Crystal  Space group  System  Method  Remark  Result  measured
ZrO₂  P-62m, No. 189  (10-10) slab  r2SCAN  -  surface energy γ 0.68 J/m^2  ZrO2 (monoclinic, P21/c): mean surface energy = 1.9 J/m² (surface enthalpy, derived from calorimetric data)
Ge₅Se₄S  Pnma, No. 62  -  r²SCAN+rVV10  -  theoretical density 5.17 g/cm³; signed distance to the hull of all other phases (positive above) 48 meV/atom; atomization energy per atom 3.62 eV atom⁻¹  -
RbCuCoO2  R3m  -  r²SCAN+U  -  maximum atomic magnetic moment μ_max 2.47 μB; μ_0M_s 0.00 T; abs(P(EF)) 0.00 %; lowest energy among non-FM spin configurations, referenced to FM -28 meV per magnetic atom  -
HfMnSi  P-62m, No. 189  (0001) slab  r2SCAN  -  surface energy γ 2.26 J/m^2  -
Mo₂MnIr₉  R-3m, No. 166  (0001) slab  r²SCAN+rVV10  -  surface energy γ 2.88 J/m^2  -
Sr₂GaSnN₃  P2₁/c, No. 14  -  r2SCAN  -  volume 16.4 Å³ per atom  -
NbO(PO4)  P41212  (100) surface  r2SCAN  -  ionisation energy 8.83 eV  -
NaBaTaReO₆  P4₂/mmc, No. 131  -  HSE06  -  total magnetic moment per atom 0.00 Bohr magnetons per atom  -
V₅B₂As  I4/mcm, No. 140  -  PBEsol  -  bulk elastic modulus 241 GPa  -
PtWSe4  P42/mcm  -  r²SCAN+rVV10  -  total magnetic moment per atom 0.00 Bohr magnetons per atom  -
CoNi₇  Im-3m, No. 229  -  r2SCAN  -  formation energy 0.10 eV atom⁻¹  -
Hf2MoO7  P21/c  -  r²SCAN+rVV10  -  formation energy -3.10 eV atom⁻¹  -
Zn3RuO4  I4/mmm  (110) surface  r2SCAN  -  surface energy γ 1.22 J/m^2  -
Ga₃Se₄  Cc, No. 9  -  r²SCAN+rVV10  -  formation energy -0.63 eV atom⁻¹  -
Ti₄N₅  I4/m, No. 87  -  r²SCAN+DMFT at 600 K with a fixed double counting  -  magnetic-ion character at the poorer band edge in DMFT, set to 0 if gapless or if a wide band determines the gap 0.00 %  -
VFe  I4/mcm, No. 140  (100) slab  PBEsol  -  work function φ 4.21 eV  -
Pt₃CTe  P-1, No. 2  -  r²SCAN+rVV10  the magnetic order is undecided  maximum atomic magnetic moment μ_max 0.22 μB; μ_0M_s 0.03 T; abs(P(EF)) 5 %; lowest energy among non-FM spin configurations, referenced to FM 1 meV per magnetic atom  -
Mn3P2  P-3m1  -  r2SCAN  -  G 29 GPa; modulus of elasticity 76 GPa  -
MgMnN2  I-42d  -  r2SCAN  -  calculated energy gap 0.00 eV  -
IrI₂Br₂  P-1, No. 2  -  r²SCAN+rVV10  -  volume 32.6 Å³ per atom  -
Ti₂VCo₃H₅  P4/nmm, No. 129  -  r2SCAN  -  theoretical density 6.01 g/cm³; signed distance to the hull of all other phases (positive above) 36 meV/atom; atomization energy per atom 3.94 eV atom⁻¹; N(EF) 0.37 per eV per atom  -
ZnAu₃GaSe₄  P2₁, No. 4  -  r²SCAN+rVV10  -  total magnetic moment per atom 0.00 Bohr magnetons per atom  -
CaTe  P63/mmc  -  HSE06  -  calculated energy gap 2.41 eV  CaTe (Fm-3m): optical gap = 4.1 eV
Cs3Mn3InAsF9  C222  -  HSE06  -  volume 17.9 Å³ per atom  -
ScSbF₆  Pc, No. 7  -  r²SCAN+rVV10  -  calculated smallest direct gap 5.42 eV  -
La2FeTe4  P21/m  -  r2SCAN  -  volume 29.7 Å³ per atom  -
FeIn₄Si₅  Pmm2, No. 25  -  r2SCAN  -  volume 20.4 Å³ per atom  -
CsRb₂AuPb₃Sn  Pmn2₁, No. 31  (100) slab, alternate slab termination  r²SCAN+rVV10  -  surface energy γ 0.34 J/m^2  -
TcAu₂Tl₅  P321, No. 150  without spin polarization  r2SCAN  -  theoretical density 11.82 g/cm³; atomization energy per atom 2.90 eV atom⁻¹; N(EF) 0.541 per eV per atom  -
Ir2MoO6  P42/mnm  (103) surface  r2SCAN  -  surface energy γ 1.69 J/m^2  -
BaInAlSi  Pmn2₁, No. 31  -  r2SCAN  -  volume 27.4 Å³ per atom  -
Mg₂Pd₂H  Cmce, No. 64  (110) slab  PBEsol  -  work function φ 3.66 eV  -